First-principles data

Q: What does PBEsol give for V2CdZnCu2O8 (space group C2/m) (under biaxial strain of +3% in the (001) plane)?
A: The volume is 11.9 Å³/atom.

Task: estimate the LDA result for PtZrGe (space group F-43m).
Answer: volume 19.0 Å³/atom
Measurements on PtZrGe (Pnma) find a volume of 16.91 Å³/atom (295 K, diffraction).

Q: What does B1WC give for ZnK4Sb2 (space group R-3m)?
A: The volume is 42.0 Å³/atom.

Task: estimate the PBEsol result for W3V2 (space group R-3m).
Answer: volume 14.5 Å³/atom

Q: What does HSE06 give for AlGa3AsSb3 (space group Cm)?
A: The volume is 27.4 Å³/atom.

Q: What does PBEsol give for Rh4Fe (space group I4/m) (remark: not the ground state)?
A: The volume is 13.2 Å³/atom.

Q: What does r2SCAN give for Ag3AuO2 (space group R-3m)?
A: The volume is 17.8 Å³/atom.

Task: estimate the r2SCAN+rVV10 result for WV4Zr (space group F-43m).
Answer: volume 15.1 Å³/atom

Q: What does r2SCAN+rVV10 give for AlLa2Si2 (space group Immm)?
A: The volume is 23.4 Å³/atom.

Task: estimate the r2SCAN+D3(BJ) result for BiSeI (space group C2/m).
Answer: volume 33.6 Å³/atom
In the lab, BiSeI (Pnma) shows a volume of 32.34 Å³/atom (293 K, diffraction).

Task: estimate the HSE06 result for Cu3P2 (space group P-4m2).
Answer: volume 13.9 Å³/atom

Q: What does r2SCAN+D3(BJ) give for Al2B (space group P-3m1)?
A: The volume is 13.9 Å³/atom.

Q: What does LDA give for Mo2STe3 (space group P-3m1) (under biaxial strain of -3% in the (0001) plane)?
A: The volume is 21.2 Å³/atom.

Q: What does r2SCAN+rVV10 give for CrNiF6 (space group R-3)?
A: The volume is 11.0 Å³/atom.

Task: estimate the PET-OMat-S (machine-learned potential) result for Si (space group C2/m) (at 1 GPa).
Answer: volume 21.0 Å³/atom
In the lab, Si (Fd-3m) at ambient pressure shows a volume of 20.02 Å³/atom (300 K, diffraction).

Task: estimate the HSE06 result for In6Hg3Hf2La (space group C2/m).
Answer: volume 23.1 Å³/atom

Task: estimate the PBEsol result for B2 RhMn (under biaxial strain of +1.6% in the (110) plane).
Answer: volume 13.6 Å³/atom
Measurements on unstrained RhMn (Pm-3m) find a volume of 14.10 Å³/atom (diffraction).

Task: estimate the PBEsol result for AlV2 (space group I4/mmm).
Answer: volume 13.8 Å³/atom

Task: estimate the mBEEF result for In4NSb3 (space group P3m1).
Answer: volume 30.0 Å³/atom

Q: What does r2SCAN give for Zr3SeS2 (space group R32)?
A: The volume is 18.7 Å³/atom.

Task: estimate the HISS+SOC result for ZrCa6Se2S6 (space group Fm-3m).
Answer: volume 25.1 Å³/atom

Q: What does PET-OMAD-S (machine-learned potential) give for GaS2 (space group P1)?
A: The volume is 21.7 Å³/atom.

Task: estimate the HSE06 result for Al4NAs2P (space group I-4).
Answer: volume 18.3 Å³/atom

Q: What does HSE06 give for In2AgPSe2 (space group I-4m2) (under biaxial strain of -1% in the (001) plane)?
A: The volume is 27.2 Å³/atom.

Q: What does r2SCAN give for Sc5Nb2O12 (space group C2/m) (-1.5% biaxial strain in the (100) plane)?
A: The volume is 11.4 Å³/atom.

Task: estimate the r2SCAN result for Al3Rh4W (space group P4/mmm).
Answer: volume 13.5 Å³/atom

Task: estimate the PBEsol result for GaSiSb (space group P-3m1).
Answer: volume 25.5 Å³/atom

Q: What does LDA give for AgAu (space group R-3m)?
A: The volume is 16.4 Å³/atom.

Q: What does mBEEF give for AcK2SbTe4 (space group P2/m)?
A: The volume is 39.1 Å³/atom.

Q: What does HSE12s give for SnCoMg2 (space group P63/mmc)?
A: The volume is 17.7 Å³/atom.

Q: What does r2SCAN give for Pt8Zr (space group I4/mmm)?
A: The volume is 15.7 Å³/atom.

Q: What does HSE06 give for Co2C (space group Pnnm) (-2.4% uniaxial strain along [100])?
A: The volume is 8.6 Å³/atom.
Measurements on unstrained Co2C (Pnnm) find a volume of 9.38 Å³/atom (diffraction).